Calculated properties

## InYN2 (I4_1/amd)
PET-OMAD-S+D3(BJ) (machine-learned potential) results
volume: 13.2 Å³/atom

## Zn5S2SeTe2 (Cm), +2% biaxial strain in the (001) plane
PBEsol results
volume: 23.5 Å³/atom

## Cu3AuCa2 (Cm)
PBEsol results
volume: 18.7 Å³/atom

## wurtzite ZnTe (P63mc), +0.75% uniaxial strain along [11-20]
Stillinger-Weber (force field) results
volume: 28.5 Å³/atom
measured: unstrained ZnTe (P63mc): volume = 27.59 Å³/atom (diffraction)

## potassium hydrogen sulfide (I4mm)
PBEsol results
volume: 24.7 Å³/atom

## Al2CF2 (P-3m1)
optB88-vdW results
volume: 10.5 Å³/atom

## CrPt2Ni2 (C2/m)
SevenNet-0 (machine-learned potential) results
remark: not the ground state
volume: 12.9 Å³/atom

## VAlCl6 (R-3)
PBEsol results
volume: 20.2 Å³/atom

## Ta2ZrC3 (Immm)
PBEsol results
volume: 11.5 Å³/atom

## 1T-tantalum diselenide
rev-vdW-DF2 results
volume: 22.3 Å³/atom
measured: TaSe2 (P63/mmc): volume = 21.75 Å³/atom (diffraction)

## InAlPAs (Pmc21)
r2SCAN results
volume: 24.2 Å³/atom

## hafnium(IV) nitride (C2/m)
r2SCAN results
volume: 13.0 Å³/atom
measured: Hf3N4 (I-43d): volume = 10.75 Å³/atom (diffraction)

## YLuO3 (Pnma)
rev-vdW-DF2 results
volume: 13.5 Å³/atom

## AlIn3As2Sb2 (Cmm2)
LDA results
volume: 29.2 Å³/atom

## PbSnBe2Sb4 (I-4)
HSEsol results
volume: 27.7 Å³/atom

## Sn6Se2TeS3 (C2)
PET-MAD-S 1.6 (machine-learned potential) results
remark: doubtful: the cells may differ in a second way, such as a distortion that only some of them made, so their differences needn't come from the stated change
volume: 27.6 Å³/atom

## RuTa3 (Pm-3n)
vdW-DF-cx results
volume: 16.7 Å³/atom

## NaRaSF (P4/nmm)
PET-MAD-S 1.6 (machine-learned potential) results
volume: 23.9 Å³/atom

## Co2YSi2 (I4/mmm)
PET-OMat-S (machine-learned potential) results
volume: 14.6 Å³/atom

## P2Sb2S3 (R-3m)
HSE06+D3(BJ) results
volume: 19.4 Å³/atom

## GaBa3O5 (I4/mcm)
HSE06 results
volume: 17.1 Å³/atom

## Ti5Mo3 (Pmm2)
PET-OMat-S (machine-learned potential) results
volume: 16.5 Å³/atom

## Fr5CuO2Po (P4/mmm)
r2SCAN results
volume: 40.9 Å³/atom

## antimony(III) oxide (Fdd2)
LDA results
volume: 21.6 Å³/atom
measured: Sb2O3 (Fd-3m): volume = 17.10 Å³/atom (diffraction)

## MoMnFeAl (P4mm), +3.6% biaxial strain in the (100) plane
HSEsol results
volume: 12.7 Å³/atom

## Al2GaAs3 (I-4m2), pressurized to 3 GPa
r2SCAN results
volume: 22.0 Å³/atom

## cadmium selenide (R3m)
PBEsol results
volume: 28.1 Å³/atom
measured: CdSe (P63mc): volume = 28.05 Å³/atom (diffraction)

## Pb4STe3 (C2/m), +0.75% uniaxial strain along [010]
GFN1-xTB (tight binding) results
volume: 28.0 Å³/atom

## In2NaI3 (Immm)
BLYP results
volume: 45.1 Å³/atom

## Ag2Sr2PAs (P-6m2)
r2SCAN results
volume: 24.1 Å³/atom

## SnCs2P2 (Ibam)
HSE06 results
volume: 37.8 Å³/atom

## InSc2Y3N6 (C2/m), +2.4% [010] uniaxial strain
MACE-MPA-0+D3(BJ) (machine-learned potential) results
volume: 13.3 Å³/atom